Computed values

InGaY₂N₄ (No. 111) by PBEsol (remark: without LO-TO splitting) => highest-frequency Γ mode without LO–TO splitting 599 cm-1
Al₂TeS (No. 69), at 3 gigapascals by r2SCAN => a 6.191 angstrom, unit cell dimension b 10.78 angstrom, lattice parameter c 11.19 angstrom, crystallographic density D_x 3.800 g/cm^3, mean nearest-neighbor separation 2.548 angstrom, minimum first-shell coordination distance d_min of S 2.246 angstrom
VNbAs2Cl2 (P2/m) by PBEsol => cell volume per atom 19 A^3/atom
Zn₂CdPbO₄ (No. 99) by PBEsol (remark: doubtful: it includes the strain energy of another functional's geometry) => formation energy from the elements -0.9 eV per atom
niobium diselenide, two-dimensional structure by LDA => work function 5.8 eV
InAlZnO₄ (No. 160) by LDA => formation energy from the elements -2.4 eV per atom
cesium dichloroiodide (No. 166) by PBE => cell volume per atom 39 A^3/atom; vs lab value: volume 35.27 Å³/atom (diffraction)
AgAl₃ (No. 123), constrained to the CuAl₃ lattice by PET-OMat-S (machine-learned potential) => lowest Γ-point phonon frequency excluding acoustic modes (imaginary reported as negative) 106.0 cm-1
Pd₂InAl₃ (No. 42), biaxially strained by -1% in the (100) plane by PBEsol => a 5.457 angstrom, unit cell dimension b 8.799 angstrom, lattice parameter c 8.391 angstrom, crystallographic density D_x 6.736 g/cm^3, mean nearest-neighbor separation 2.620 angstrom, minimum first-shell coordination distance d_min of Pd 2.586 angstrom
CeRhZn₂In₃ (No. 115) by MACE-MPA-0 (machine-learned potential) => formation energy from the elements -0.4 eV per atom
CoNiSi₄ (No. 166), under biaxial strain of +1% in the (101̄0) plane, other dimensions fixed by revPBE => density of states within about 0.2 eV of the Fermi energy 0.188 states/eV per atom
Mo₃Ru₃Co (No. 160), biaxially strained by -1.5% in the (0001) plane by PBEsol => density of states within about 0.2 eV of the Fermi energy 1.106 states/eV per atom, degree of spin polarisation around E_F -9.84 %, largest atomic spin magnetic moment 0.733 μB, energy difference ΔE with respect to the unstrained lattice 11.75 meV atom⁻¹, mean in-plane stress σ_∥ (positive = tensile) -9.561 GPa
α-SnO (P4/nmm) by r2SCAN => calculated smallest direct gap 2.346 eV; vs lab value: smallest direct gap 2.5 eV
Ga3P2Bi (I-4m2) by PBE => Voigt–Reuss–Hill shear modulus 31.35 GPa, E_VRH 79.49 GPa, elastic modulus C11 106.6 GPa, elastic modulus C12 26.07 GPa, elastic modulus C13 39.29 GPa, elastic modulus C33 91.44 GPa
EuGa₃Al (No. 107) by PBE => formation energy from the elements -0.4 eV per atom
Ag2Ga2SeTe3 (Fmm2) by MACE-MPA-0 (machine-learned potential) => cell volume per atom 26 A^3/atom
NaCuS (No. 129) by HSE06 => calculated bandgap energy 1.7 eV
HfCoPdSi₂ (No. 67) by LDA => calculated bandgap energy 0.0 eV
Cs₂HfS₃ (No. 11), uniaxial strain ∥ [001]: -0.75% by PBEsol => a 8.284 angstrom, unit cell dimension b 3.859 angstrom, lattice parameter c 10.73 angstrom, crystallographic density D_x 5.271 g/cm^3, mean nearest-neighbor separation 2.755 angstrom, minimum first-shell coordination distance d_min of Hf 2.386 angstrom
Al₇As₄Sb₃ (No. 160) by rev-vdW-DF2 => average electron effective mass 0.09 m0
CuInSn (I4mm) by MS2 (remark: doubtful) => density of states within about 0.2 eV of the Fermi energy 0.480 states/eV per atom, mean Fermi velocity ⟨v_F⟩ 9.484 10⁵ m/s
Cd₃S₂Se (No. 156) by PBE0@PBE => calculated bandgap energy 2.2 eV
CoCu₄ (No. 2) by revPBE => calculated bandgap energy 0.0 eV
Bi₂GaInS₆ (No. 187), uniaxial strain ∥ [0001]: +1.5% by PBEsol (remark: doubtful: the gap is so narrow that the bands may be inverted) => average electron effective mass 0.29 m0